Simulation summary

| Crystal | Space group | Case | measured | Theory | Average volume per atom [Å³ per atom] |
|---|---|---|---|---|---|
| InGa3Al3As7 | R3m | - | - | DFT (r2SCAN) | 23.6 |
| Ag4Cd2SiGeS8 | Pm | +2% biaxial strain in the (001) plane | - | DFT (r2SCAN) | 22.9 |
| cubic Laves phase lanthanum dialuminide | - | - | - | r2SCAN+rVV10 | 22.2 |
| Rh4Cr | I4/m, #87 | - | - | DFT (r2SCAN) | 13.7 |
| La2Zr2O7 (lanthanum zirconate) | Fd-3m, #227 | - | volume 14.35 Å³/atom (diffraction) | DFT (r2SCAN) | 14.4 |
| SnZn2SiSb4 | I-4, #82 | - | - | DFT (r2SCAN) | 29.5 |
| BaRuO3 | P63mc | +3% biaxial strain in the (10-10) plane | unstrained BaRuO3 (R-3m): volume 13.78 Å³/atom (diffraction) | DFT-PBEsol | 14.9 |
| CuAuLu2 | Pmc2_1, #26 | - | - | DFT-PBEsol | 20.7 |
| MgCd3Te4 | Pmm2 | - | - | PET-OMat-S (machine-learned potential) | 35.9 |
| FeTaTi2 | P4/mmm, #123 | - | - | DFT-PBEsol | 14.7 |
| GaAlPd2Mg6 | Pmm2, #25 | uniaxial strain ∥ [010]: -1% | - | DFT (r2SCAN) | 18.9 |
| C6H3I3 | P212121 | at 4.5 GPa | C6H3I3 (P212121) at ambient pressure: volume 18.62 Å³/atom (161 K, diffraction) | rVV10 | 15.1 |
| Zr2SSe3 | P-1, #2 | - | - | r2SCAN+D3(BJ) | 25.6 |
| CuAl2-type dimolybdenum boride | - | - | volume 12.15 Å³/atom (diffraction) | DFT (r2SCAN) | 12.1 |
| Nb3Se2 | I4/mmm, #139 | - | - | r2SCAN+D3(BJ) | 19.2 |
| ScInS2 | P63/mmc | +0.5% biaxial strain in the (10-10) plane | - | PET-OMAD-S (machine-learned potential) | 21.6 |